Compound	Symmetry	System	Functional	Remark	Result	experimental value
GeSi9	R3m, rhombohedral	phosphorus dopant on a silicon site (site 4 of 9), substituted fraction x = 1/27	PBE	-	substitution energy 0.35 eV	-
SnSSe	P3m1, trigonal	neutral selenium-on-tin antisite (next to 6 Se), 36-atom supercell, elemental reference states	PET-OMAD-S+D3(BJ) (machine-learned potential)	-	energy of formation 1.36 eV	-
B3PN2	-	two-dimensional crystal	PBE	-	ionization potential (IP) 4.72 eV	-
half-Heusler ScNiSb	F-43m, cubic	silver dopant on a nickel site, 12.5% Ag doping	PBEsol+U	doubtful	net magnetic moment of the simulation cell (spin only) 0.002 Bohr magnetons; maximum local spin moment 0.000 Bohr magnetons	-
GeSi2N4 (010) surface	P2_1/m, monoclinic	4.4-Å-thick slab	PBEsol	-	theoretical minimum direct band gap 0.739 eV	-
In2GaAl2As5	R3m	(11-20) surface, 4.1 Å film	PBEsol+D3(BJ)	-	conduction band minimum below the vacuum level 3.54 eV	-
W3S5Se	Cm, monoclinic	two-dimensional crystal, 1L	PBE+D3(BJ)	-	avg. NN distance r_NN 2.422 Å; height difference Δz between the highest and lowest atoms 3.333 Å; a 3.179 Å; unit-cell edge length b 16.50 Å	-
Pb4Hf2TiSnO12	I4mm	-	LDA	-	effective mass of electrons 0.31 mₑ	-
Ga2SeS	P3m1, trigonal	two-dimensional crystal, 1L	RPBE+D3	doubtful	conduction band minimum below the vacuum level 3.78 eV	-
B1 barium telluride	-	-	HSE06	-	theoretical bandgap energy 2.21 eV	-
LaTiGe2	Cmcm	neutral La-on-Ti antisite, 32-atom cell, from the pure elements	PET-MAD-S 1.6 (machine-learned potential)	-	energy of formation 1.43 eV	-
Pt3TeS2Se3	-	two-dimensional crystal	HSE06	-	conduction band minimum below the vacuum level 4.13 eV	-
delta′-Ti2N	I41/amd	-	vdW-DF-cx	doubtful: it includes the strain energy of another functional's geometry	E_form -1.45 eV per atom	Ti2N (P42/mnm): formation enthalpy -397.4 kJ/mol (handbook value quoted as experimental)
Sn4S5Se3	Pm	Nb substituting for Sn (site 1 of 4), 12.5% Nb	PBE+D3(BJ)	doubtful: the moment doesn't fit the electron count, so bands are partly filled on this k-mesh	net magnetic moment of the simulation cell (spin only) 0.556 Bohr magnetons; maximum local spin moment 0.163 Bohr magnetons	-
Ge3Si	P63mc	(10-10) surface, 3.5 Å film, hydrogen-capped	HSE06@PBE	-	ionization potential (IP) 5.32 eV	-
KSb2 (010) surface	C2/m, monoclinic	6.3-Å-thick slab	PBE	-	E_surf 0.26 J/m²	-